First-principles data

1. InZnPtRh (Pmmm): HSE06 (remark: without LO-TO splitting) maximum zone-center phonon frequency (no LO-TO splitting) 221 cm⁻¹
2. ZnGaAsS (R3m): r²SCAN unit cell dimension a 3.922 Å, c 19.16 Å, mass density 4.726 g cm⁻³, mean nearest-neighbour (NN) spacing 2.376 Å, average distance between As and its 4 nearest neighbours 2.412 Å
3. FrRb2I2Br (Cm): r²SCAN maximum zone-centre vibrational frequency of the computational cell 94.55 cm⁻¹, E_mix (ref. FrRb2Br3 and FrRb2I3, both P-3m1) 7.839 meV atom⁻¹
4. GaNi2Y2 (Immm): HSE06 (remark: doubtful: it includes the strain energy of another functional's geometry) E_f -0.6 eV/atom
5. B4N2AsP (Pm): HSE06 (remark: without LO-TO splitting) maximum zone-center phonon frequency (no LO-TO splitting) 1044 cm⁻¹
6. rock salt boron monophosphide: PET-OMAD-S (machine-learned potential) E_f 0.5 eV/atom [expt.: BP (F-43m): formation enthalpy = -115.5 kJ/mol (298 K, fluorine combustion calorimetry)]
7. Ge5Si (P2_1): PBEsol minimum optical phonon frequency ω_min at the Γ point (imaginary modes negative) 51.87 cm⁻¹
8. Ca4N2HCl (R-3m): PBEsol E_f -1.3 eV/atom
9. PbAuAs (P3m1): HSE06 E_f -0.1 eV/atom
10. MgPb2SSe2 (Imm2), uniaxial strain ε = -0.75% along [100]: PBEsol (remark: without LO-TO splitting) maximum zone-center phonon frequency (no LO-TO splitting) 222 cm⁻¹
11. Al5Rh3 (Fmm2): BLYP (remark: doubtful: it includes the strain energy of another functional's geometry) E_f -0.7 eV/atom
12. Ni2RuIrSi2 (P4mm): PBEsol V/N 12 Å³/atom
13. InTlFrCl3 (Cmmm): optB88-vdW mh* (harmonic average over directions) 0.722 m_e
14. Ba2MgTeO6 (Fm-3m): HSE06 V/N 13 Å³/atom
15. IrTiZr (Imma): OFR2 (remark: doubtful: it includes the strain energy of another functional's geometry) E_f -0.8 eV/atom
16. Mn2LaSb2 (P-3m1): r²SCAN minimum optical phonon frequency ω_min at the Γ point (imaginary modes negative) 75.63 cm⁻¹
17. HfTa2B6 (P6/mmm), at the lattice parameters of Ta2NbB6: SCAN electronic DOS in a window of about ±0.2 eV centered on the Fermi energy 0.237 states/eV per atom
18. CsRbGeBr3Cl (I4mm): HSE06 maximum zone-centre vibrational frequency of the computational cell 161.1 cm⁻¹
19. VTlK2Se4 (I-42m): HSE06 V/N 31 Å³/atom
20. AgRaSF (P4/nmm): MS-PBEl electron effective mass m* 0.31 m_e
21. C40 tantalum disilicide (P6_422): r²SCAN E_f -0.4 eV/atom [expt.: formation enthalpy = -28.466 kcal/mol, or -0.41147 eV/atom (298 K)]
22. Au5AgCd2 (I4/mmm): PBEsol electronic DOS in a window of about ±0.4 eV centered on the Fermi energy 0.299 states/eV per atom, maximum zone-centre vibrational frequency of the computational cell 159.5 cm⁻¹
23. Co2CdO3 (P3m1): r²SCAN (remark: not the ground state) mass density 5.887 g cm⁻³, mean nearest-neighbour (NN) spacing 1.984 Å, unit cell dimension a 3.308 Å, c 8.285 Å, ⟨dNN⟩ (Co site, 4-fold coordination) 1.987 Å
24. Zn2MgS3 (P3m1): PET-OMAD-S (machine-learned potential) κl,avg (300 K) 17.02 W/(m·K), phonon thermal conductivity perpendicular to the c-axis at room temperature 18.65 W/(m·K), lattice contribution to the c-axis thermal conductivity at room temperature 13.75 W/(m·K), κl,avg (300 K, no isotope scattering) 17.73 W/(m·K)
25. Tl3YLa2S3TeSe2 (P1): MACE-MPA-0 (machine-learned potential) bulk elastic modulus 33 GPa
26. Sr2BN2Cl (R-3m): PBEsol theoretical minimum direct band gap 2.960 eV
27. CO2 (Pnma): PET-OMAD-S+D3(BJ) (machine-learned potential) V/N 15 Å³/atom [expt.: CO2 (Pa-3): volume = 14.82 Å³/atom (150 K, diffraction)]
28. Sr6ZrO8 (Fm-3m), +3% uniaxial strain along [111]: HSE06 theoretical band gap 5.2 eV
29. Gd2B (R-3m): HSE06 (remark: without LO-TO splitting) maximum zone-center phonon frequency (no LO-TO splitting) 359 cm⁻¹
30. MgSnN2 (Cm): PBEsol (remark: without LO-TO splitting) maximum zone-center phonon frequency (no LO-TO splitting) 659 cm⁻¹
31. ScY3C2Te2 (P3m1): WC theoretical band gap 0.0 eV
32. Co4MoTa (F-43m), at the lattice parameters of HfMoCo4: r²SCAN mean nearest-neighbour (NN) spacing 2.494 Å, ⟨dNN⟩ (Ta site, 16-fold coordination) 2.799 Å